Computed values

* W3ReO12 in No. 107: SCAN calculated bandgap 0.0 eV
* Ba3Sr3Pb2SbGe3 in No. 5, -1% biaxial strain in the (010) plane: DFT-PBEsol D(E) averaged from about 0.4 eV below to about 0.4 eV above E_F 0.541 states/eV per atom, total energy per atom referenced to zero strain 1.559 meV/atom, average in-plane normal stress (+ tensile, − compressive) -0.771 GPa
* Ga2S2Te in No. 166, -2% biaxial strain in the (0001) plane: r2SCAN+D3(BJ) out-of-plane strain ε_⊥ for the (0001) orientation 1.300 %
* AuCl3 (gold(III) chloride) in No. 14: rev-vdW-DF2 enthalpy of formation -0.4 eV per atom; vs experiment: formation enthalpy = -120 kJ/mol (298 K, thermochemical tables)
* Mn2CoAl3 in No. 123, -3% biaxial strain in the (001) plane: rSCAN total magnetic moment per atom 0.8 μ_B/atom
* ZrCo7 in No. 225: DFT-PBEsol elastic tensor component C44 125.2 GPa, largest local magnetic moment (spin contribution) 1.599 μB, Poisson's ratio ν_H in the Hill approximation 0.317, speed of sound (longitudinal, polycrystalline) 5.803 km/s, transverse sound velocity v_t of the polycrystalline aggregate 3.001 km/s, Θ_D (elastic) 444.0 K
* moganite (silica): non-SCC DFTB (tight binding) V/N 13 Å3/atom; vs experiment: volume = 12.67 Å³/atom (298 K, diffraction)
* NaSrPbNbO6 in No. 216: DFT-HSE06 calculated bandgap 3.5 eV
* MoOs3 in No. 59, +1.5% biaxial strain in the (100) plane: DFT-r2SCAN D(E) averaged from about 0.2 eV below to about 0.2 eV above E_F 0.737 states/eV per atom, total energy per atom referenced to zero strain 14.16 meV/atom, average in-plane normal stress (+ tensile, − compressive) 10.22 GPa
* LuZr4In in No. 65: DFT-HSE06 lowest optical-branch frequency at the BZ center (negative for an imaginary mode) 76.85 cm⁻¹
* C16H30Si2 in No. 2, at 1.5 GPa: HSE06+D3(BJ) V/N 8 Å3/atom; vs experiment: C16H30Si2 (P-1) at ambient pressure: volume = 9.78 Å³/atom (178 K, diffraction)
* proustite silver thioarsenite: HSE06@PBE calculated bandgap 1.9 eV; vs experiment: band gap = 2.0 eV (approximate)
* Ni2GeS4 in No. 227: DFT-HSE06 (remark: doubtful: the run may have ended in a false, metastable or unconverged electronic or spin state) calculated bandgap 0.0 eV
* Na2SeCl2Br4 in No. 87: DFT-HSE06 enthalpy of formation -0.9 eV per atom
* Ca6Cd2N in No. 225, -1% biaxial strain in the (111) plane: DFT-HSE06 D(E) averaged from about 0.2 eV below to about 0.2 eV above E_F 0.577 states/eV per atom, total energy per atom referenced to zero strain 1.389 meV/atom, average in-plane normal stress (+ tensile, − compressive) -0.763 GPa
* MgZn3Se3Te in No. 156: PET-OMAD-S+D3(BJ) (machine-learned potential) elastic tensor component C44 14.74 GPa, Poisson's ratio ν_H in the Hill approximation 0.347, speed of sound (longitudinal, polycrystalline) 4.067 km/s, transverse sound velocity v_t of the polycrystalline aggregate 1.971 km/s, Θ_D (elastic) 229.0 K
* CaSbS3 in No. 148: r2SCAN+D3(BJ) hole effective mass m_h* harmonically averaged over directions 1.849 m₀
* TaRuGe in No. 187: DFT-PBEsol Θ_D (elastic) 365.0 K
* Ca2AlBiO6 in No. 87: WC average electron effective mass 0.37 m₀
* La3Pd2Ge4 in No. 12, -1% uniaxial strain along [010]: DFT-PBEsol D(E) averaged from about 0.2 eV below to about 0.2 eV above E_F 0.547 states/eV per atom, total energy per atom referenced to zero strain 0.717 meV/atom, axial stress under uniaxial loading (tensile positive) -0.942 GPa
* Mn2FeGaN in No. 123: DFT-r2SCAN reflectivity R(λ = 589 nm) 43.37 %, index of refraction at 589 nm 3.128, k (589 nm) 2.248, index of refraction at 193 nm 1.282, k (193 nm) 2.223
* Ni2Se3 in No. 63: r2SCAN+rVV10 V/N 20 Å3/atom
* PbMn2F6 in P-31m: DFT-PBEsol V/N 15 Å3/atom
* monoclinic Ga2S3 in Cc, +2.4% biaxial strain in the (001) plane: DFT-r2SCAN V/N 23 Å3/atom; vs experiment: unstrained Ga2S3 (Cc): volume = 21.34 Å³/atom (294 K, diffraction)
* BaSrGa4O8 in No. 1: DFT-PBEsol V/N 15 Å3/atom
* La2CuO4 (lanthanum cuprate) in No. 139, on the lattice of Nd2CuO4: DFT-r2SCAN D(E) averaged from about 0.2 eV below to about 0.2 eV above E_F 0.116 states/eV per atom
* LiGe2 in R-3m: DFT-r2SCAN lattice constant a 3.923 Å, crystal density 4.269 g/cm^3, mean NN distance 2.561 Å
* UFe2Si2 in No. 139, +1.5% biaxial strain in the (001) plane: DFT (LDA) D(E) averaged from about 0.2 eV below to about 0.2 eV above E_F 0.865 states/eV per atom, largest local magnetic moment (spin contribution) 0.000 μB, total energy per atom referenced to zero strain 7.991 meV/atom, average in-plane normal stress (+ tensile, − compressive) 6.180 GPa
* molybdenum trioxide-II, -1.5% biaxial strain in the (001) plane, other dimensions held: r2SCAN+rVV10 mean NN distance 1.756 Å, smallest first-neighbour distance of molybdenum 1.674 Å, maximum distance from Mo to its first-shell neighbors 1.921 Å
* Ti3Pt3Ge2Si in No. 44, -0.8% biaxial strain in the (001) plane: DFT-r2SCAN maximum distance from Pt to its first-shell neighbors 2.606 Å, out-of-plane strain ε_⊥ for the (001) orientation 0.973 %
* Ba2UAg2S5 in No. 12: PET-OMat-S+D3(BJ) (machine-learned potential) (remark: without LO-TO splitting) highest optical phonon frequency at Γ 303 cm⁻¹
* ScMnPt2 in No. 123, -1.2% biaxial strain in the (001) plane: PBEsol+DMFT highest long-lived on-site d-electron moment in the paramagnetic (PM) phase 3.619 μB, maximum instantaneous local moment of a d shell 3.755 μB